## CaPbTi$_2$O$_6$ [Amm2], neutral interstitial Ti ($\mathrm{Ti_{i}}$), 40 atoms per supercell
HSE06 results
calculated widest gap near the Fermi level: 2.005 eV
calculated gap between filled and empty levels: 0.092 eV
largest spin moment on one atom: 0.863 μB

## YScCu [P4/nmm], (101) surface, 11.1 Å slab
r2SCAN+SOC results
work function: 2.8 eV

## ZrFe$_6$P$_4$ [P$\bar{6}$m2], neutral missing Fe atom ($\mathrm{v_{Fe}}$) (12-fold site), vs. pure elements, 33 atoms/cell
HSE06 results
remark: doubtful: it includes the strain energy of another functional's geometry
formation energy: 0.4 eV

## Zn$_2$SnAs$_3$ [Cc], (010) surface, 6.1 Å slab
HISS results
calculated band gap: 0.0 eV

## SrMgAg, film with its surfaces parallel to the (100) planes, ≈8-Å-thick layer with the outermost Ag substituted by Cu, indices in the ordered crystal's lattice basis
HSE06 results
remark: doubtful
density of states within about 0.2 eV of the Fermi level: 0.406 states/eV per atom

## Al6P3AsSb2 [Pm], neutral Sb vacancy (site 2 of 2), 24-atom cell
mBEEF results
net spin moment of the cell: 1 μB
largest spin moment on one atom: 0.060 μB

## Ni$_2$Se$_3$ [R$\bar{3}$c], (10$\bar{1}$1) surface, 5.0 Å slab
HSE06 results
remark: doubtful: it includes the strain energy of another functional's geometry
surface energy: 0.5 J/m²

## PtPdTe2Se2 [Pc], neutral Pt vacancy, 24-atom cell, from the pure elements
optPBE-vdW results
remark: doubtful: it includes the strain energy of another functional's geometry
formation energy: 0.6 eV

## Hf$_2$CrB$_6$ [P6/mmm], (10$\bar{1}$0) surface, 4.6 Å slab
PBEsol results
mean distance to the nearest neighbour: 1.918 Å
distance between the film's outermost nuclei: 3.136 Å
shortest distance between two atoms: 1.635 Å

## Cs$_2$LiSb [Cmcm]
PBEsol results
volume: 42 Å³ per atom

## CsK3H4S2Se2 [P1]
r²SCAN results
formation energy: -0.9 eV per atom

## Ca$_2$O$_2$Cl$_3$ [C2/m]
MACE-MPA-0 (machine-learned potential) results
remark: doubtful: it relaxed to a cell whose proportions differ from the given one's by over 8%; without LO-TO splitting
highest zone-center phonon frequency: 1083 cm⁻¹

## NaLi$_2$LaP$_2$ [P$\bar{3}$m1], (11$\bar{2}$0) surface, 10.7 Å slab
MS1 results
ionization potential: 3.9 eV

## CoCu$_8$ [I4/mmm]
EAM (force field) results
volume: 12 Å³ per atom

## TaMo$_4$S$_{10}$ [Cm], neutral missing S atom ($\mathrm{v_{S}}$) (site 7 of 10), vs. pure elements, 30 atoms/cell
PET-OMat-S (machine-learned potential) results
remark: doubtful: it includes the strain energy of another functional's geometry
formation energy: 2.9 eV

## VNICl3, sheet
PBEsol results
ionization potential: 6.5 eV

## MgHfZrPd [P4mm], (110) surface, 11.5 Å film
r2SCAN+SOC results
work function: 3.9 eV

## mazorite (Ba$_3$P$_2$O$_8$)
HSE06 results
calculated widest gap near the Fermi level: 6.992 eV
calculated gap between filled and empty levels: 6.992 eV

## Rb$_2$AgNbS$_4$ [Fddd], (010) surface, 13.5 Å slab
r²SCAN results
ionization potential: 5.0 eV

## Ba$_4$SiCl$_4$ [C2/m], (010) surface, 9.3 Å slab
r2SCAN+D3(BJ)-ATM results
ionization potential: 2.3 eV

## Ca$_2$ScPt$_4$Al$_3$ [P$\bar{4}$m2]
r2SCAN-L results
density of states within about 0.4 eV of the Fermi level: 0.532 states/eV per atom

## Ta$_2$CrC$_3$ [P$\bar{3}$m1]
r²SCAN results
lattice constant a: 3.132 Å
lattice constant c: 14.85 Å

## MgSnN$_2$ [I$\bar{4}$2d], (110) surface, 8.5 Å slab
HSE06 results
calculated band gap: 1.8 eV
measured: bulk MgSnN2 (alloy, Fm-3m): band gap = 2.3 eV

## ordered MoS$_{0.25}$Se$_{0.5}$Te$_{1.25}$ [Cm], neutral missing Mo atom ($\mathrm{v_{Mo}}$) (site 1 of 4), 24 atoms per supercell
r2SCAN+rVV10 results
mean outward shift of the defect site's first shell of neighbours: 0.014 Å
largest shift of a host atom: 0.605 Å

## Ir$_3$Zn [Imm2], (100) surface, 6.8 Å slab
r²SCAN results
density of states within about 0.2 eV of the Fermi level: 1.058 states/eV per atom

## In8P7As [Pmmm], neutral Li interstitial, 32-atom cell, from the pure elements
PET-MAD-S 1.6 (machine-learned potential) results
formation energy: -0.7 eV

## RbNaTlBi [R3m]
HSE06 results
formation energy: -0.3 eV per atom

## SnI2O6F2, P substituting for O (site 1 of 3) in a sheet, 1 in 18
PBEsol results
net spin moment of the cell: 1 μB
largest spin moment on one atom: 0.535 μB

## YTaN$_2$O [Pmc2$_1$], Sc substituting for Y ($\mathrm{Sc_{Y}}$) (next to 6 N and 2 O), 1 out of 8
PBEsol results
calculated widest gap near the Fermi level: 1.543 eV
calculated gap between filled and empty levels: 1.543 eV
measured: undoped YTaN2O (alloy, Pnma): band gap = 2.1 eV (diffuse reflectance)

## HfMnIr$_2$ [Fm$\bar{3}$m], (110) surface, 6.7 Å slab
PBEsol results
work function: 4.6 eV

## akimotoite (MgSiO$_3$), Ir substituting for Mg ($\mathrm{Ir_{Mg}}$), 1 out of 14
BLYP results
net spin moment of the cell: 1 μB

## W$_2$TiMoTe$_8$ [Pmm2], Bi substituting for Ti ($\mathrm{Bi_{Ti}}$), 1 out of 4
optB88-vdW results
density of states within about 0.4 eV of the Fermi level: 0.393 states/eV per atom